DFT results

PBEsol gives InGa2AlP2As2 (space group Cm) a calculated direct band gap of 0.852 eV.
HLE16 gives Sn2TiS5Se (space group Cm) a calculated direct band gap of 0.667 eV.
LDA gives LuSc2Ga2N5 (space group R-3m) a calculated direct band gap of 1.414 eV.
HSEsol gives orthorhombic ordered Ge0.5Si0.5O2 (space group Cmmm, No. 65) (-3% equibiaxial strain in (001), other strain components zero) a calculated direct band gap of 6.062 eV.
r2SCAN+D3(BJ) predicts that trigonal Y2H2ClI3 (space group P3m1, No. 156) has a calculated direct band gap of 3.616 eV.
r2SCAN+SOC predicts that post-perovskite CaPtO3 has a calculated direct band gap of 1.778 eV.
HSE06 gives CsZnAs (space group P-6m2) (on the lattice of CsZnP) a calculated direct band gap of 1.293 eV.
MVS predicts that tetragonal AlB4N5 (space group I-4m2, No. 119) (uniaxial strain ∥ [110]: +2%, transverse dimensions constant) has a calculated direct band gap of 4.274 eV.
evGW0@r2SCAN gives orthorhombic ordered In0.5Al0.5P0.5As0.5 (space group Pmm2, No. 25) a calculated direct band gap of 1.741 eV.
r2SCANh predicts that Al5PAs2Sb2 (space group Imm2) has a calculated direct band gap of 1.743 eV.
DD-RSH-CAM predicts that tetragonal SiBr4 (space group I-42m, No. 121) (at a pressure of 2 GPa) has a calculated direct band gap of 6.978 eV.
SCAN+rVV10 predicts that tetragonal RbKMgH4 (space group I4mm, No. 107) has a calculated direct band gap of 4.131 eV.
HSE06 predicts that tetragonal Y3Si2N3O4 (space group I-4m2, No. 119) has a calculated direct band gap of 3.660 eV and a harmonic mean of the directional hole effective masses of 0.963 m₀.
PBEsol predicts that rhombohedral Sr2AsCl (space group R-3m, No. 166) (+3% equibiaxial strain in (0001), other strain components zero) has a calculated direct band gap of 1.279 eV.
In experiments on GaAl2N3 (alloy, P63mc), the band gap is 4.87 eV (film, optical transmittance and reflectance). GLLB-SC gives orthorhombic GaAl2N3 (space group Imm2, No. 44) (at a pressure of 9 GPa) a calculated direct band gap of 5.553 eV.
PBEsol gives orthorhombic ordered Ga0.5Al0.5As0.5Sb0.5 (space group Pmc2_1, No. 26) a calculated direct band gap of 0.152 eV.
RS-DDH gives chalcopyrite BeSiN2 (+1.5% isotropic strain within the (100) plane) a calculated direct band gap of 5.364 eV.
HSE06 gives tetragonal ordered Sc0.25In0.25Al0.5N (space group P-4m2, No. 115) (at a pressure of 2.5 GPa) a calculated direct band gap of 3.330 eV.
PBEsol predicts that monoclinic ordered Mg0.2Zn0.8Se0.6Te0.4 (space group Cm, No. 8) (+2% isotropic strain within the (001) plane) has a calculated direct band gap of 1.166 eV.
PBEsol gives orthorhombic KNa2ZnH5 (space group Immm, No. 71) a calculated direct band gap of 1.678 eV.
HSE06 predicts that tetragonal ordered BeS0.5Se0.5 (space group P-4m2, No. 115) (under uniaxial strain of +1.6% in the [110] direction) has a calculated direct band gap of 3.592 eV.
HSE06 predicts that rhombohedral ordered Ga0.2Al0.8As0.2Sb0.8 (space group R3m, No. 160) (+1.5% isotropic strain within the (0001) plane) has a calculated direct band gap of 0.376 eV, an energy relative to the unstrained structure of 4.945 meV/atom and a mean in-plane stress σ∥ (positive = tensile) of 1.861 GPa.
r2SCAN+D3(BJ) predicts that Ge3S2Se4 (space group P3m1) (remark: doubtful: the gap is so narrow that the bands may be crossed or inverted) has a calculated direct band gap of 0.611 eV.
GW (G₀W₀@HSE06) predicts that orthorhombic ordered Sc0.25Al0.75N (space group Amm2, No. 38) (+1% isotropic strain within the (010) plane) has a calculated direct band gap of 4.813 eV.